{"compound": "Nb4C3N", "space_group": "No. 221", "method": "RPBE", "isotropic shear modulus μ (Hill approximation) [GPa]": 179.6, "VRH Young's modulus [GPa]": 446.5, "C11 [GPa]": 613.4, "C12 [GPa]": 127.2, "C44 [GPa]": 146.4}
{"compound": "PtCo3Si4", "space_group": "No. 146", "method": "GFN1-xTB (tight binding)", "isotropic shear modulus μ (Hill approximation) [GPa]": 49.86, "VRH Young's modulus [GPa]": 134.3, "C11 [GPa]": 221.8, "C12 [GPa]": 124.0, "C13 [GPa]": 110.4, "C33 [GPa]": 186.5}
{"compound": "GeMoS4", "space_group": "No. 74", "method": "PET-MAD-S 1.6 (machine-learned potential)", "isotropic shear modulus μ (Hill approximation) [GPa]": 34.93, "VRH Young's modulus [GPa]": 86.06, "isotropic Poisson ratio (VRH)": 0.232, "polycrystalline longitudinal elastic wave velocity v_l [km s⁻¹]": 4.932, "isotropic aggregate V_S [km s⁻¹]": 2.914, "elastic Debye temperature θ_D [K]": 354.2}
{"compound": "Al2In3As3P2", "space_group": "No. 160", "method": "PET-OMat-S (machine-learned potential)", "isotropic shear modulus μ (Hill approximation) [GPa]": 31.26, "VRH Young's modulus [GPa]": 79.59, "isotropic Poisson ratio (VRH)": 0.273, "H_V (empirical estimate) [GPa]": 4.720, "polycrystalline longitudinal elastic wave velocity v_l [km s⁻¹]": 4.770, "isotropic aggregate V_S [km s⁻¹]": 2.665}
{"compound": "Hg3Ni4Si3", "space_group": "No. 6", "method": "SevenNet-0 (machine-learned potential)", "remark": "doubtful: it relaxed to a cell whose proportions differ from the given one's by over 8%", "isotropic shear modulus μ (Hill approximation) [GPa]": 18.93, "VRH Young's modulus [GPa]": 52.22}
{"compound": "In2NAs", "space_group": "No. 115", "system": "lattice fixed to that of In2NP", "method": "PET-OMAD-S (machine-learned potential)", "isotropic shear modulus μ (Hill approximation) [GPa]": 29.33, "VRH Young's modulus [GPa]": 80.59, "C11 [GPa]": 170.8, "C12 [GPa]": 60.69, "C13 [GPa]": 90.44, "C33 [GPa]": 134.4}
{"compound": "YP", "space_group": "No. 225", "method": "PET-OMat-S (machine-learned potential)", "isotropic shear modulus μ (Hill approximation) [GPa]": 56.19, "VRH Young's modulus [GPa]": 137.3, "C11 [GPa]": 192.8, "C12 [GPa]": 27.25, "C44 [GPa]": 43.16}
{"compound": "Ti2Co3Ag", "space_group": "R-3m", "method": "EAM (force field)", "isotropic shear modulus μ (Hill approximation) [GPa]": 50.95, "VRH Young's modulus [GPa]": 136.9, "C11 [GPa]": 231.7, "C12 [GPa]": 121.6, "C13 [GPa]": 102.5, "C33 [GPa]": 202.0}
{"compound": "NbZrHf2O8", "space_group": "No. 38", "method": "SevenNet-l3i5 (machine-learned potential)", "isotropic shear modulus μ (Hill approximation) [GPa]": 43.74, "VRH Young's modulus [GPa]": 120.7, "isotropic Poisson ratio (VRH)": 0.380, "polycrystalline longitudinal elastic wave velocity v_l [km s⁻¹]": 5.268, "isotropic aggregate V_S [km s⁻¹]": 2.320, "elastic Debye temperature θ_D [K]": 346.5}
{"compound": "Pb2TiMnO6", "space_group": "P4/mmm", "method": "PET-OMat-S (machine-learned potential)", "isotropic shear modulus μ (Hill approximation) [GPa]": 83.49, "VRH Young's modulus [GPa]": 211.9, "C11 [GPa]": 237.4, "C12 [GPa]": 107.7, "C13 [GPa]": 104.9, "C33 [GPa]": 266.8}
{"compound": "BaZn2PAs", "space_group": "P3m1", "method": "MACE-MPA-0 (machine-learned potential)", "isotropic shear modulus μ (Hill approximation) [GPa]": 28.97, "VRH Young's modulus [GPa]": 74.52, "C11 [GPa]": 101.1, "C12 [GPa]": 31.84, "C13 [GPa]": 38.84, "C33 [GPa]": 102.1}
{"compound": "Ge7Si3", "space_group": "No. 160", "method": "Tersoff (force field)", "isotropic shear modulus μ (Hill approximation) [GPa]": 56.99, "VRH Young's modulus [GPa]": 138.8, "C11 [GPa]": 164.8, "C12 [GPa]": 45.16, "C13 [GPa]": 36.60, "C33 [GPa]": 171.1}
{"compound": "In5P3Sb2", "space_group": "No. 119", "method": "SevenNet-0 (machine-learned potential)", "isotropic shear modulus μ (Hill approximation) [GPa]": 14.43, "VRH Young's modulus [GPa]": 38.92, "C11 [GPa]": 63.20, "C12 [GPa]": 28.77, "C13 [GPa]": 34.37, "C33 [GPa]": 63.66}
{"compound": "AgCo", "space_group": "No. 65", "method": "SevenNet-l3i5 (machine-learned potential)", "isotropic shear modulus μ (Hill approximation) [GPa]": 33.45, "VRH Young's modulus [GPa]": 92.95, "isotropic Poisson ratio (VRH)": 0.389, "polycrystalline longitudinal elastic wave velocity v_l [km s⁻¹]": 4.398, "isotropic aggregate V_S [km s⁻¹]": 1.873, "elastic Debye temperature θ_D [K]": 258.4}
{"compound": "Co5Fe3", "space_group": "No. 38", "method": "MEAM (force field)", "isotropic shear modulus μ (Hill approximation) [GPa]": 76.00, "VRH Young's modulus [GPa]": 202.9}
{"compound": "Sr4Hf3O10", "space_group": "I4/mmm", "method": "PBE", "isotropic shear modulus μ (Hill approximation) [GPa]": 82.56, "VRH Young's modulus [GPa]": 206.9, "C11 [GPa]": 293.8, "C12 [GPa]": 59.67, "C13 [GPa]": 71.04}
{"compound": "Cs4AsF", "space_group": "No. 166", "method": "SevenNet-0 (machine-learned potential)", "remark": "doubtful: it relaxed to a cell whose proportions differ from the given one's by over 8%", "isotropic shear modulus μ (Hill approximation) [GPa]": 12.38, "VRH Young's modulus [GPa]": 31.79, "C11 [GPa]": 29.40, "C12 [GPa]": 14.44, "C13 [GPa]": 22.70, "C33 [GPa]": 66.40}
{"compound": "antifluorite Rb2O", "space_group": "No. 225", "method": "rev-vdW-DF2", "isotropic shear modulus μ (Hill approximation) [GPa]": 9.72, "VRH Young's modulus [GPa]": 25.94, "C11 [GPa]": 61.95, "C12 [GPa]": 8.13, "C44 [GPa]": 4.11}
{"compound": "AlBiHgTe4", "space_group": "No. 82", "method": "PET-OMAD-S (machine-learned potential)", "isotropic shear modulus μ (Hill approximation) [GPa]": 6.09, "VRH Young's modulus [GPa]": 16.94, "C11 [GPa]": 40.98, "C12 [GPa]": 30.78, "C13 [GPa]": 18.60, "C33 [GPa]": 26.71}
{"compound": "open-framework Si (Si24)", "space_group": "No. 63", "method": "GFN1-xTB (tight binding)", "isotropic shear modulus μ (Hill approximation) [GPa]": 33.36, "VRH Young's modulus [GPa]": 86.64, "ΔE relative to the 2H diamond structure [meV per atom]": 108.7, "isotropic Poisson ratio (VRH)": 0.299, "H_V (empirical estimate) [GPa]": 5.037, "experiment": "Si (Fd-3m): shear modulus 66.5 GPa, Vickers hardness 11.7 GPa (175 g load); Si (diamond cubic, Fd-3m): Young's modulus 179 GPa (298 K); Si (phase not stated): Poisson's ratio 0.22 (single crystal, listed for {111} silicon)"}
{"compound": "Nb2Ti2ZrN5", "space_group": "No. 160", "method": "PET-MAD-S 1.6 (machine-learned potential)", "isotropic shear modulus μ (Hill approximation) [GPa]": 102.4, "VRH Young's modulus [GPa]": 268.8, "C11 [GPa]": 356.4, "C12 [GPa]": 124.9, "C13 [GPa]": 222.0, "C33 [GPa]": 323.5}
{"compound": "GaN", "system": "lattice fixed to that of AlN", "method": "PBE", "isotropic shear modulus μ (Hill approximation) [GPa]": 104.8, "VRH Young's modulus [GPa]": 277.1, "C11 [GPa]": 409.8, "C12 [GPa]": 201.7, "C13 [GPa]": 166.7, "experiment": "unstrained GaN (P63mc): Young's modulus 308 GPa (single crystal); unstrained GaN (hexagonal, P63mc): shear modulus 121 GPa (Voigt average of measured single-crystal stiffnesses); unstrained GaN (wurtzite, P63mc): C11 390 GPa, C12 141 GPa (300 K), C13 110 GPa (298 K)"}
{"compound": "NiCo4Si10", "space_group": "No. 166", "method": "SevenNet-0 (machine-learned potential)", "isotropic shear modulus μ (Hill approximation) [GPa]": 14.49, "VRH Young's modulus [GPa]": 42.15, "C11 [GPa]": 181.3, "C12 [GPa]": 142.8, "C13 [GPa]": 135.8, "C33 [GPa]": 190.2}
{"compound": "GaInS2", "space_group": "No. 186", "method": "PET-OMAD-S+D3(BJ) (machine-learned potential)", "isotropic shear modulus μ (Hill approximation) [GPa]": 21.50, "VRH Young's modulus [GPa]": 54.97, "C11 [GPa]": 95.38, "C12 [GPa]": 34.76, "C13 [GPa]": 18.05, "C33 [GPa]": 57.01}
{"compound": "YSc4N5", "space_group": "No. 166", "method": "PBEsol", "isotropic shear modulus μ (Hill approximation) [GPa]": 152.6, "VRH Young's modulus [GPa]": 365.5, "C11 [GPa]": 401.9, "C12 [GPa]": 101.3, "C13 [GPa]": 97.18, "C33 [GPa]": 415.5}
{"compound": "CrK2O4", "space_group": "No. 63", "method": "MACE-MPA-0 (machine-learned potential)", "isotropic shear modulus μ (Hill approximation) [GPa]": 10.01, "VRH Young's modulus [GPa]": 26.43, "isotropic Poisson ratio (VRH)": 0.320, "polycrystalline longitudinal elastic wave velocity v_l [km s⁻¹]": 3.948, "isotropic aggregate V_S [km s⁻¹]": 2.030, "elastic Debye temperature θ_D [K]": 253.8}
{"compound": "GeSi5", "space_group": "No. 156", "method": "GFN1-xTB (tight binding)", "isotropic shear modulus μ (Hill approximation) [GPa]": 44.23, "VRH Young's modulus [GPa]": 112.7, "C11 [GPa]": 149.0, "C12 [GPa]": 53.99, "C13 [GPa]": 46.23, "C33 [GPa]": 156.2}
{"compound": "Ga3In2N5", "space_group": "No. 5", "method": "GFN1-xTB (tight binding)", "isotropic shear modulus μ (Hill approximation) [GPa]": 42.57, "VRH Young's modulus [GPa]": 110.4, "isotropic Poisson ratio (VRH)": 0.297, "H_V (empirical estimate) [GPa]": 6.429, "polycrystalline longitudinal elastic wave velocity v_l [km s⁻¹]": 5.007, "isotropic aggregate V_S [km s⁻¹]": 2.692}
{"compound": "NbHfGe2O8", "space_group": "No. 82", "method": "MACE-MPA-0 (machine-learned potential)", "isotropic shear modulus μ (Hill approximation) [GPa]": 88.81, "VRH Young's modulus [GPa]": 232.5, "C11 [GPa]": 379.4, "C12 [GPa]": 148.7, "C13 [GPa]": 127.1, "C33 [GPa]": 284.8}
{"compound": "AlN", "method": "MEAM (force field)", "isotropic shear modulus μ (Hill approximation) [GPa]": 70.18, "VRH Young's modulus [GPa]": 191.6, "E − E_ZB [meV per atom]": -29.97, "isotropic Poisson ratio (VRH)": 0.365, "H_V (empirical estimate) [GPa]": 10.60, "polycrystalline longitudinal elastic wave velocity v_l [km s⁻¹]": 10.06, "experiment": "shear modulus 130 GPa (polycrystal, ultrasonic), Young's modulus 340 GPa, Poisson's ratio 0.25 (ceramic, hot-pressed), Knoop hardness 1230 kgf/mm² (100 g load), longitudinal speed of sound 10.4 km/s"}
{"compound": "Cu2LaSi", "space_group": "No. 166", "method": "PET-OMat-S (machine-learned potential)", "isotropic shear modulus μ (Hill approximation) [GPa]": 36.80, "VRH Young's modulus [GPa]": 96.48, "C11 [GPa]": 162.9, "C12 [GPa]": 62.76, "C13 [GPa]": 57.52, "C33 [GPa]": 104.4}
{"compound": "CoFe3B4", "space_group": "No. 6", "method": "PET-OMat-S (machine-learned potential)", "isotropic shear modulus μ (Hill approximation) [GPa]": 144.1, "VRH Young's modulus [GPa]": 365.5, "isotropic Poisson ratio (VRH)": 0.268, "polycrystalline longitudinal elastic wave velocity v_l [km s⁻¹]": 8.013, "isotropic aggregate V_S [km s⁻¹]": 4.513, "elastic Debye temperature θ_D [K]": 750.2}